Calculated properties

[DFT-r2SCAN] marcasite ruthenium diphosphide: volume = 14.6 Å³ per atom [measured: volume = 14.42 Å³/atom (diffraction)]
[DFT-r2SCAN] CoPt4CuAl2 (Amm2): volume = 13.8 Å³ per atom